First-principles data

Calculations on a configurationally random alloy of Zr5Si0.75Ga2.25 (#193) with r²SCAN yield a ΔE_f of -0.7 eV per atom.
Calculations on the (010) face of ordered Hg0.75Cd0.25Se (#31) (terminated by Hg2Se2 over HgCdSe2) with r²SCAN+rVV10 yield a surface formation energy of 0.3 J m⁻².
With r²SCAN+rVV10, we obtain for the (0001) face of platinum(IV) sulfide (#166) (terminated by S over Pt) a surface formation energy of 0.1 J m⁻².
Calculations on a fluorine-on-sulfur substitution (F_S) in bismuth thiophosphate (#73) (frac. coords [0.1, 0.11, 0.5], Wyckoff symbol 16f) with DD-RSH-CAM (remark: further charges may be stable) yield a transition level ε(+1/-1) measured from the VBM of 2.44 eV and a transition level ε(+1/-1) measured down from the CBM of 0.08 eV.
Calculations on an antimony vacancy (V_Sb) in Ir1 P1 Sb1 (#14) with r²SCAN with HSE06 band edges yield a number of unpaired electrons in the 0 charge state of 1 and a number of unpaired electrons in the -2 charge state of 1.
With r²SCAN, we obtain for a random alloy of ZnTi0.25Ge0.75O3 (R-3) a V/N of 10 Å³ per atom.
With r²SCAN, we obtain for the (001) face of Cr-Ni-Ir compound CrNi2Ir (#119) (terminated by NiIr over CrNi) a workfunction of 5.1 eV.
With r²SCAN, we obtain for the (110) face of barium calcium copper nitride (BaCa4Cu2N4) (#130) (terminated by a half layer of Ba over CuN2) a surface relaxation Δz of the outer Ba atoms (relative to the slab center, outward positive) of -0.08 Å.
Calculations on a lithium-on-magnesium substitution (Li_Mg) in ordered Mg0.25Cd0.25Zn0.5Te (#121) with r²SCAN+rVV10 with HSE06 band edges yield a transition level ε(0/-1) measured from the VBM of 0.07 eV and a transition level ε(0/-1) measured down from the CBM of 2.17 eV.
Calculations on the (110) face of Cd1 Cu2 Se1 Sn1 Te3 (#8) (terminated by a half layer of Cd over Te, from the bulk band edges) with HSE yield an ionization potential of 5.2 eV.
Calculations on Ge1 Ta2 Te4 (#14) with r²SCAN+rVV10 yield a layer exfoliation energy of 20.2 meV/Å², an exfoliation energy of 74 meV/atom and a monolayer ionization energy of 4.67 eV.
Calculations on a zirconium-on-bismuth substitution (Zr_Bi) in beta-bismuth trioxide (in the growth environment that most promotes this defect) with r²SCAN with HSE06 band edges yield a formation energy (charge +1, Fermi level at VBM) of -0.96 eV and a formation energy (charge 0, Fermi level at VBM) of 1.71 eV.
With r²SCAN with HSE06 band edges, we obtain for a nitrogen-on-oxygen substitution (N_O) in rooseveltite (bismuth(III) arsenate) (4e site (0.36, 0.6, 0.03)) a transition level ε(+1/0) measured from the VBM of 1.01 eV, a transition level ε(+1/0) measured down from the CBM of 3.81 eV, a transition level ε(0/-1) measured from the VBM of 1.58 eV and a transition level ε(0/-1) measured down from the CBM of 3.24 eV.
Calculations on a gallium-on-zirconium substitution paired with a niobium-on-zirconium substitution (Ga_Zr–Nb_Zr) in m-zirconium oxide with r²SCAN yield a transition level ε(0/-1) measured from the VBM of 3.50 eV and a transition level ε(-1/-2) measured from the VBM of 3.89 eV.
With DD-RSH-CAM, we obtain for interstitial Pd in 3C-SiC (F-43m) (remark: further charges may be stable) a ZPL energy for electron capture by the +1 charge state of 1.32 eV, a Franck-Condon shift d_FC for capture of an electron by a center of charge +1 of 0.48 eV, an average phonon energy for electron capture in charge state +1 of 62 meV, a classical barrier for nonradiative electron capture in the +1 charge state of 0.36 eV, a vertical emission energy for radiative electron capture by the +1 state of 0.83 eV and a spectral width of the emission at room temperature (e⁻ capture, initial q = +1) of 0.45 eV.
With r²SCAN+rVV10, we obtain for Br1 In1 Sb2 Se4 (#12) a V/N of 28 Å³ per atom. In experiments on Br1 In1 Sb2 Se4 (C2/m), the volume is 27.35 Å³/atom (293 K, diffraction).